DFT results

Crystal  Space group  Case  observed  Theory  Remark  Result
GaIr3Gd2  #166  -  -  hybrid DFT (HSE06)  -  net spin moment 2.36 Bohr magnetons per atom
2H beta-GaSe  -  -  highest zone-centre phonon 306.4 cm⁻¹ (hexagonal layered (beta), single crystal, Raman scattering)  rev-vdW-DF2  without LO-TO splitting  highest optical phonon frequency at Γ 297 cm^-1
ZnCdSSe  #25  under biaxial strain of +1.2% in the (001) plane  Cd0.5Zn0.5S0.5Se0.5 (wurtzite, P63mc): band gap 2.43 eV (film, 300 K, optical transmission)  hybrid DFT (HSE06)  -  calculated E_gap 2.03 eV
MgLiNaSe2  #119  -  -  MACE-MPA-0+D3(BJ) (machine-learned potential)  without LO-TO splitting  highest optical phonon frequency at Γ 391 cm^-1